First-principles data

AuAg12In2Sn (P4mm, #99), neutral point defect Vac_Ag (site 8 of 8), cell size N_atoms = 32 by N12 → DOS near EF (about ±0.4 eV) 0.312 states/eV per atom
SiC (P3m1, #156), point defect Br_C (site 5 of 5), on 1 of 20 sublattice sites by DFT-r2SCAN → calculated largest spacing between adjacent energy levels near the Fermi level 0.789 eV, calculated ε(lowest unoccupied) − ε(highest occupied) 0.000 eV; vs experimental value: undoped SiC (4H, P63mc): band gap = 3.2 eV (scanning tunnelling spectroscopy)
In2Al4P5As (P3m1, #156) by DFT (LDA) → formation energy from the elements -0.4 eV atom⁻¹
Cu2In3GaTe8 (F222) by DFT-r2SCAN → formation energy from the elements -0.3 eV atom⁻¹
In3Ga2AsNSb3 (P1, #1) by N12 → calculated VBM–CBM gap 0.0 eV
CaGa2Al (Pnma, #62), (001) face, 5.6 Å thick by DFT-r2SCAN → DOS near EF (about ±0.2 eV) 0.319 states/eV per atom
MoCoNi2 (Cmcm, #63), (001) face, 6.2 Å thick by r2SCAN+rVV10 → work function φ 5.2 eV
Ti3V2C5, thin film exposing the (010) face, ~8 Å thick, outermost Ti replaced by Cr by DFT-PBEsol → average distance from each atom to its closest neighbor 1.959 Å, thickness t measured between outermost atomic centres 6.310 Å, nearest-neighbor distance between a substituted site and the rest of the film 1.849 Å
La3Pt2CuIn3 (P-62m), (10-10) surface, 6.7 Å film by DFT-HSE06 (remark: doubtful) → DOS near EF (about ±0.2 eV) 0.475 states/eV per atom
MgCdZn6O8 (Pm) by DFT-HSE06 → calculated largest spacing between adjacent energy levels near the Fermi level 2.426 eV, calculated ε(lowest unoccupied) − ε(highest occupied) 2.426 eV
Sr2LaAg6 (P6/mmm), (10-10) surface, 21.3 Å film by DFT-HSE06 → calculated VBM–CBM gap 0.0 eV
Hf3C2Si (P63/mmc, #194), neutral point defect B_i, cell size N_atoms = 36 by DFT-PBEsol → DOS near EF (about ±0.4 eV) 0.258 states/eV per atom